Relaxed structures from a DFT study of interstitial F in GeO2 (P3121)

They can include metastable forms and reference structures, such as a clean host or a free molecule. Learned potentials proposed many of the starting structures, and made any amorphous part.

A periodic cell (FGe24O48, atomic moments summing to 0.9 μB), relaxed in r2SCAN with forces of up to 0.14 eV/Å left:
73
Lattice="-4.9875 -8.6387 0 -9.9751 0 0 0 0 -11.3487" pbc="T T T"
Ge -8.637 -6.245 -11.328
O -4.336 -4.769 -10.901
O -6.722 -0.422 -10.913
O -1.839 -0.414 -10.903
O -9.226 -4.657 -10.843
F -11.777 -3.657 -10.686
O -13.8 -7.39 -9.974
O -6.298 -3.017 -9.952
O -8.831 -7.321 -9.936
O -10.488 -2.365 -9.554
Ge -5.279 -4.366 -9.468
Ge -7.689 -0.015 -9.502
Ge -2.787 -0.014 -9.47
Ge -10.2 -4.207 -9.438
O -6.322 -5.687 -8.962
O -3.766 -1.402 -9.002
O -11.3 -5.49 -8.925
O -8.637 -1.389 -8.894
O -6.755 -8.305 -8.069
O -11.652 -8.21 -8.144
O -4.247 -3.998 -8.08
O -9.103 -4.061 -8.027
Ge -6.116 -6.744 -7.564
Ge -11.079 -6.635 -7.597
Ge -3.62 -2.433 -7.577
Ge -8.534 -2.49 -7.491
O -4.435 -6.974 -7.094
O -9.419 -6.926 -7.097
O -1.952 -2.71 -7.084
O -6.86 -2.676 -7.019
O -6.917 -6.05 -6.151
O -11.92 -6.032 -6.167
O -9.433 -1.746 -6.172
O -4.399 -1.687 -6.179
Ge -3.62 -6.271 -5.692
Ge -8.603 -6.245 -5.69
Ge -11.112 -1.98 -5.693
Ge -6.053 -1.929 -5.636
O -9.233 -4.681 -5.184
O -4.263 -4.705 -5.21
O -6.749 -0.37 -5.221
O -1.76 -0.405 -5.217
O -13.786 -7.326 -4.287
O -8.809 -7.317 -4.303
O -11.324 -3.039 -4.298
O -6.234 -2.966 -4.225
Ge -10.265 -4.346 -3.785
Ge -5.213 -4.326 -3.768
Ge -7.757 -0.022 -3.809
Ge -2.78 -0.013 -3.825
O -11.295 -5.687 -3.297
O -6.3 -5.614 -3.271
O -8.774 -1.379 -3.344
O -3.849 -1.319 -3.326
O -11.72 -8.322 -2.413
O -6.767 -8.264 -2.43
O -9.26 -3.98 -2.383
O -4.136 -3.976 -2.414
Ge -11.107 -6.754 -1.902
Ge -6.15 -6.713 -1.899
Ge -8.604 -2.414 -1.922
Ge -3.566 -2.375 -1.935
O -1.857 -2.431 -1.548
O -4.477 -6.999 -1.427
O -9.437 -6.949 -1.389
O -6.935 -2.695 -1.426
O -11.946 -6.127 -0.485
O -6.96 -6.046 -0.477
O -4.421 -1.776 -0.509
O -9.412 -1.699 -0.531
Ge -3.655 -6.316 -0.027
Ge -11.08 -1.958 -0.002
Ge -6.098 -2.003 -0.037
